Calculated properties

* hexagonal Ir3Co3Al2 in P-6m2: vdW-DF2 (remark: doubtful) volume 14.2 Å³/atom
* trigonal ordered Hg0.5Zn0.5S in P3m1, ε_[11-20] = -1%, uniaxial: PET-OMat-S+D3(BJ) (machine-learned potential) energy relative to the unstrained cell 0.348 meV/atom, uniaxial stress, positive in tension -0.523 GPa
* MnFe2Ni9 in P-3m1, +1.5% biaxial strain in the (0001) plane: r2SCAN meta-GGA calculated band gap 0.00 eV
* orthorhombic TaVO5 in Cmmm, pressurized to 3 GPa: r2SCAN meta-GGA longest distance from O to its first shell of neighbours 1.916 Å, change in volume -2.036 %
* orthorhombic ordered IrGe0.5Si0.5 in Pmn21: DFT (PBE) volume 15.2 Å³/atom
* CdHgS2 in R3m: DFT (PBE) (remark: without LO-TO splitting) highest zone-center phonon 275 cm-1
* tetragonal CdZn3S2Te2 in P-4m2, (001) in-plane biaxial strain of -0.8%: DFT-LDA volume 24.2 Å³/atom
* tetragonal ordered Ga0.5Al0.5P in P-4m2, ε_[001] = +0.75%, uniaxial: DFT (PBEsol) energy relative to the unstrained cell 0.306 meV/atom, uniaxial stress, positive in tension 0.692 GPa
* monoclinic ordered Ge0.5Si0.5O2 in P21, +1.6% [001] uniaxial strain, lateral dimensions fixed: DFT (PBEsol) (remark: doubtful) hole mass (harmonic mean over directions) 2.774 m_e
* YMn6Sn6 in P6/mmm, on the lattice of ZrMn6Sn6: DFT (PBEsol) largest spin moment on one atom 2.193 μB [experiment: unstrained YMn6Sn6 (P6/mmm): ordered moment = 2.26 μB (single crystal, for Mn, 3 K, saturation magnetization per Mn)]
* orthorhombic InAgO in Cmme: PW91 calculated band gap 0.00 eV
* tetragonal CsPbBr2I in P4/mmm: DFT (PBEsol) volume 43.5 Å³/atom
* monoclinic GeHf3O8 in C2, [001]–[010] shear strain: +3.38%: WC calculated band gap 5.02 eV
* cristobalite-type boron phosphate in I-4: PBE+D3(BJ) (remark: doubtful) hole mass (harmonic mean over directions) 3.684 m_e
* orthorhombic HfNb5N6 in Cmmm: DFT (PBEsol) density of states within about 0.4 eV of the Fermi level 0.443 states/eV per atom
* rhombohedral CsLaCl4 in R-3m: rSCAN volume 33.7 Å³/atom
* trigonal HfMo3N4 in P-3m1, (0001) in-plane biaxial strain of -4.5%: PET-OMAD-S (machine-learned potential) energy relative to the unstrained cell 80.73 meV/atom, mean in-plane stress, positive in tension -30.77 GPa
* In3AlGa2S3Se3 in Cm: PET-MAD-S 1.6+D3(BJ) (machine-learned potential) volume 25.2 Å³/atom
* orthorhombic Mg2AuIn in Pmm2, (010) in-plane biaxial strain of +2%: DFT (PBE) density of states within about 0.2 eV of the Fermi level 0.346 states/eV per atom, mean Fermi velocity 9.961 10⁵ m/s, mean in-plane stress, positive in tension 1.413 GPa
* orthorhombic ordered Ti0.5Hf0.5O2 in Cmmm: GW (G₀W₀@PBE) calculated band gap 3.78 eV [experiment: Ti0.5Hf0.5O2 (orthorhombic, Pbcn): optical gap = 3.42 eV (film, annealed, indirect allowed transition, XPS Hf:Ti 0.38:0.62, optical absorption)]
* trigonal ordered MoSe1.5Te0.5 in P3m1, (0001) in-plane biaxial strain of -1.5%: PBE+D3(BJ) volume 20.3 Å³/atom
* tetragonal ordered GaP0.2As0.8 in I-4, (001) in-plane biaxial strain of +0.75%: DFT (PBE) calculated smallest direct gap 0.319 eV [experiment: unstrained GaP0.2As0.8 (alloy, F-43m): band gap = 1.62 eV (300 K)]
* orthorhombic ZnGaAlO4 in Imma, (001) in-plane biaxial strain of -0.5%: PET-OMAD-S (machine-learned potential) energy relative to the unstrained cell 0.393 meV/atom, mean in-plane stress, positive in tension -1.259 GPa
* monoclinic Ta4Co6AgCu in Cm: DFT (PBE) density of states within about 0.4 eV of the Fermi level 1.253 states/eV per atom
* NaNO2 in Imm2, -1% uniaxial strain along [010]: DFT (PBE) longest distance from N to its first shell of neighbours 1.273 Å, mean transverse strain 0.329 %
* hexagonal Ba2Ag2PBi in P-6m2, biaxially strained by +1.5% in the (11-20) plane, cell otherwise fixed: DFT (PBEsol) mean distance to the nearest neighbour 2.970 Å, shortest distance from Ba to its first shell of neighbours 3.457 Å, longest distance from Ba to its first shell of neighbours 3.688 Å
* orthorhombic Hf3SiO8 in Pmm2: DFT (PBE) density 8.685 g/cm³, mean distance to the nearest neighbour 1.903 Å, lattice constant a 3.421 Å, lattice constant b 7.145 Å, lattice constant c 5.409 Å, mean distance from the Si site to its 4 nearest neighbours 1.776 Å
* galena (lead(II) sulfide): PET-OMAD-S (machine-learned potential) volume 25.7 Å³/atom [experiment: volume = 25.86 Å³/atom (120 K, diffraction)]
* hexagonal SnSTe in P-6m2: r2SCAN+SOC density of states within about 0.4 eV of the Fermi level 0.586 states/eV per atom
* wurtzite gallium(III) phosphide in P63mc, (10-10) in-plane biaxial strain of -1%: DFT (PBEsol) lowest optical phonon at the zone centre (negative if imaginary) 71.03 cm⁻¹
* monoclinic NbV3O8 in C2/m: DFT (PBEsol) magnetic moment 0.33 μB/atom
* CdZnSeTe in Pmm2, +1% biaxial strain in the (001) plane: PET-MAD-S 1.6 (machine-learned potential) energy relative to the unstrained cell 0.956 meV/atom, mean in-plane stress, positive in tension 0.521 GPa